Simulation summary

CdMg$_4$O$_5$ (I4/mmm, No. 139) | HSE (remark: doubtful: it includes the strain energy of another functional's geometry) | formation enthalpy: -2.40 eV/atom
CaCdPH (P63mc), +2% biaxial strain in the (0001) plane | DD-RSH-CAM | calculated VBM–CBM gap: 2.02 eV
Sb$_2$SeO$_6$ (Ccce, No. 68) | TASK | onset of the high-absorption region (α ≥ 10/μm): 3.977 eV | reflectance R at λ = 589 nm: 15.66 % | n(589 nm): 2.310 | optical constant k at λ = 589 nm: 0.000 | n(193 nm): 2.670 | optical constant k at λ = 193 nm: 1.396
RuPt2AgIr4 (R-3m), on the lattice of RuPt2AgCu4 | GGA-PBEsol | total magnetic moment per atom: 0.24 Bohr magnetons per atom
CuSn3Zn2O6 (Cmm2) | rev-vdW-DF2 | formation enthalpy: -1.16 eV/atom
Ta$_4$GaGeC$_2$ (P$\bar{6}$m2, No. 187) | TM | DOS within ~0.2 eV of E$_F$: 0.360 states/eV per atom
BiSbSe$_3$ (P2$_1$/m, No. 11) | r²SCAN | calculated VBM–CBM gap: 0.70 eV
CdSbP (R3m) | GGA-PBEsol | incompressibility: 55 GPa
CaCo$_2$As$_2$ (I4/mmm, No. 139) | AM05 | calculated VBM–CBM gap: 0.00 eV
Hg₃RbK₂Bi₂ (P3m1, #156) | r²SCAN | cell volume per atom: 36.6 Å³ per atom
Ga$_4$B$_3$As$_7$ (R3m, No. 160) | LDA (remark: doubtful: it includes the strain energy of another functional's geometry) | formation enthalpy: -0.01 eV/atom
C$_2$MgN$_2$Se$_2$ (P2$_1$/c, No. 14) | HSE06+D3(BJ) | calculated VBM–CBM gap: 3.97 eV
SrEu$_4$Mg (P4/mmm, No. 123) | GGA-PBEsol | cell volume per atom: 37.5 Å³ per atom
FePt$_3$Co$_{12}$ (P4/mmm, No. 123) | MACE-MPA-0 (machine-learned potential) | lowest optical phonon frequency at Γ (imaginary shown as negative): 66.24 cm^-1
Pt$_7$Sn (Fm$\bar{3}$m, No. 225) | r²SCAN | ν (Hill average): 0.403 | v$_L$ (polycrystal): 4.018 km s⁻¹ | aggregate shear-wave velocity V$_S$: 1.622 km s⁻¹ | elastic Debye temperature θ$_D$: 217.7 K
Cu$_9$In$_2$Ge (P4/mmm, No. 123) | MACE-MPA-0 (machine-learned potential) | G$_H$: 37.82 GPa | VRH Young's modulus: 102.2 GPa | second-order elastic constant C$_{11}$: 146.4 GPa | second-order elastic constant C$_{12}$: 98.20 GPa | second-order elastic constant C$_{13}$: 98.21 GPa | second-order elastic constant C$_{33}$: 143.5 GPa
La2Cu2O5 (Pbam), -1.2% biaxial strain in the (001) plane | HSE | cell volume per atom: 12.2 Å³ per atom [experimental value: unstrained La2Cu2O5 (Pbam): volume 12.52 Å³/atom (296 K, diffraction)]
TlInF$_6$ (R$\bar{3}$, No. 148), cell parameters taken from TlGaF$_6$ | WC (remark: doubtful) | m$_h$* (harmonic average over directions): 1.881 m_0
Al$_3$B$_3$Sb$_4$As$_2$ (P3m1, No. 156) | r²SCAN | incompressibility: 75 GPa
Nb$_7$Ru (I4/mmm, No. 139) | HISS | cell volume per atom: 17.1 Å³ per atom
Zr$_2$SOH$_2$Br$_2$ (Pm, No. 6), +1.2% [100]/[010] shear strain | HSE06+D3 | onset of the high-absorption region (α ≥ 10/μm): 3.689 eV | reflectance R at λ = 589 nm: 18.06 % | n(589 nm): 2.478 | optical constant k at λ = 589 nm: 0.000 | n(193 nm): 2.589 | optical constant k at λ = 193 nm: 1.529
Co$_2$BiAsS$_2$ (P2$_1$, No. 4) | PET-OMat-S (machine-learned potential) (remark: without LO-TO splitting) | highest-frequency Γ mode without LO–TO splitting: 351 cm^-1
CrNi$_3$ (Pmmm, No. 47), +1.5% (001) biaxial strain | GGA-PBEsol | mean Fermi speed: 2.450 10⁵ m/s | maximum local spin moment: 0.000 Bohr magnetons | E$_{strain}$: 6.439 meV/atom | direction-averaged in-plane stress σ$_{ip}$ (positive for tension): 7.007 GPa
orthorhombic potassium niobate, +4.5% [001]/[100] shear strain | revPBE0 (remark: doubtful: the cells may differ in a second way, such as a distortion that only some of them made, so their differences needn't come from the stated change) | calculated VBM–CBM gap: 4.46 eV
Li$_2$FeGeSe$_4$ (Pmn2$_1$, No. 31) | HSE | total magnetic moment per atom: 0.50 Bohr magnetons per atom
LiO$_2$I (Cmcm, No. 63) | rev-vdW-DF2 | mass density: 4.321 g/cm^3 | mean nearest-neighbour distance: 1.938 Å | lattice parameter a: 5.622 Å | unit-cell edge length c: 6.207 Å | mean bond length between the I site and its 2 nearest neighbours: 1.907 Å
KIrS2 (R-3m) | LDA | formation enthalpy: -0.89 eV/atom
SnSi$_2$O$_6$ (C222, No. 21), 5 GPa | optB88-vdW | conduction-band effective mass: 0.66 m_0
MoAgPt (Cmmm, No. 65) | GGA-PBEsol | DOS within ~0.2 eV of E$_F$: 0.752 states/eV per atom | G$_H$: 83.34 GPa | VRH Young's modulus: 221.4 GPa | ν (Hill average): 0.328 | v$_L$ (polycrystal): 4.776 km s⁻¹ | aggregate shear-wave velocity V$_S$: 2.416 km s⁻¹
PbZnTe$_2$ (P4/mmm, No. 123) | r²SCAN | formation enthalpy: 0.02 eV/atom
MoCu$_3$Te$_4$ (P$\bar{4}$3m, No. 215) | mBEEF (remark: doubtful: a missing or small moment may come from starting with too little spin, or none) | DOS within ~0.2 eV of E$_F$: 0.754 states/eV per atom
C$_4$F$_6$ (R$\bar{3}$m, No. 166), +1% (0001) biaxial strain | r²SCAN | calculated smallest valence-to-conduction band gap at the same k-point: 6.572 eV